Calculated properties

tetragonal scheelite BVO (space group #88), -2% strain applied along the [001] axis; DFT (r2SCAN); calculated energy gap: 2.36 eV
rock salt zirconium carbide (space group #225); LDA (VWN)+SOC; calculated energy gap: 0.00 eV
C<sub>5</sub>H<sub>4</sub>N<sub>2</sub>O<sub>3</sub>S<sub>2</sub> (space group #2), under an applied pressure of 4 GPa; r2SCAN+D3(BJ) (remark: doubtful: the cell isn't fully relaxed); calculated energy gap: 2.00 eV
NbCo<sub>3</sub>Al<sub>2</sub> (space group #123); DFT-PBEsol; calculated energy gap: 0.00 eV
Na<sub>2</sub>Sb<sub>2</sub>SeS<sub>3</sub> (space group #12); HSE12; calculated energy gap: 1.66 eV
Cd6ZnS2Se5 (space group R3m); DFT-PBEsol; calculated energy gap: 0.55 eV
Li<sub>2</sub>TlGaSe<sub>4</sub> (space group #121), shear strain of +4.5% between the [001] and [110] directions; r2SCAN0; calculated energy gap: 2.35 eV
MgSc2CSn (space group P4/mmm); HSE12s; calculated energy gap: 0.00 eV
Sr2LuInTe4 (space group P2/m), at 1 GPa; HSE12s (remark: doubtful: the gap is so narrow that the bands may be crossed or inverted); calculated energy gap: 0.13 eV
Li<sub>4</sub>YSc<sub>3</sub>Te<sub>8</sub> (space group #12); hybrid DFT (HSE06); calculated energy gap: 1.28 eV
chalcopyrite CuBSe<sub>2</sub>, biaxially strained by +1% in the (100) plane; r2SCANh; calculated energy gap: 2.39 eV
Mg2Y2O5 (space group P63/mmc); SCAN; calculated energy gap: 3.41 eV
C<sub>40</sub>H<sub>60</sub>N<sub>2</sub>O<sub>6</sub> (space group #2), under an applied pressure of 2 GPa; non-SCC DFTB+LJ (tight binding); calculated energy gap: 1.38 eV; vs measured: C40H60N2O6 (P-1): optical gap = 1.91 eV (film, optical absorption)
Ca<sub>3</sub>YNP<sub>2</sub> (space group #71), -1.5% strain applied along the [001] axis; hybrid DFT (HSE06); calculated energy gap: 1.36 eV
Ga<sub>5</sub>AlN<sub>3</sub>As<sub>3</sub> (space group #156), lattice fixed to that of In<sub>5</sub>AlN<sub>3</sub>As<sub>3</sub>; hybrid DFT (HSE06); calculated energy gap: 0.00 eV
U<sub>4</sub>Ir<sub>4</sub>TlIn (space group #83), biaxially strained by +0.75% in the (001) plane; DFT-PBEsol; calculated energy gap: 0.00 eV
ScSiSe<sub>3</sub> (space group #148), biaxially strained by +3% in the (0001) plane; r2SCAN+D3(BJ); calculated energy gap: 1.50 eV
HfNi<sub>6</sub>Ge<sub>6</sub> (space group #191), biaxially strained by +0.75% in the (0001) plane; HSE12s+SOC; calculated energy gap: 0.00 eV
AgPS (space group #62), under an applied pressure of 2 GPa; TM; calculated energy gap: 0.17 eV
Cu<sub>2</sub>Sn<sub>2</sub>Te<sub>3</sub> (space group #14), under an applied pressure of 4 GPa; HSE12; calculated energy gap: 0.00 eV
CaTiSe<sub>3</sub> (space group #221); hybrid DFT (HSE06); calculated energy gap: 0.00 eV
IrGe<sub>4</sub> (space group #152), uniaxially strained by +2% along [11-20], zero transverse strain; hybrid DFT (HSE06); calculated energy gap: 0.00 eV
TlScF<sub>6</sub> (space group #148); RS-DDH; calculated energy gap: 7.96 eV
Sb<sub>6</sub>MoO<sub>12</sub> (space group #148); MS-B86bl; calculated energy gap: 2.27 eV
CdPtF<sub>6</sub> (space group #163), lattice fixed to that of ZnPtF<sub>6</sub>; hybrid DFT (HSE06); calculated energy gap: 4.63 eV
C<sub>10</sub>H<sub>10</sub>Br<sub>6</sub>IN<sub>2</sub>P (space group #12), under an applied pressure of 1 GPa; DD-r2SCANH; calculated energy gap: 2.68 eV
MnCu<sub>7</sub> (space group #139); DFT-PBEsol; calculated energy gap: 0.00 eV
UAuSb<sub>2</sub> (space group #129); hybrid DFT (HSE06); calculated energy gap: 0.00 eV
Sn<sub>2</sub>ZnS<sub>3</sub> (space group #139); hybrid DFT (HSE06) (remark: doubtful); calculated energy gap: 0.40 eV
Li<sub>2</sub>MgSnS<sub>4</sub> (space group #82); rSCAN; calculated energy gap: 3.03 eV
Cu<sub>3</sub>AgO<sub>4</sub> (space group #65); PBEsol+DMFT; calculated energy gap: 0.00 eV
cadmium hafnate (CdHfO<sub>3</sub>) (space group #148); B1WC; calculated energy gap: 4.34 eV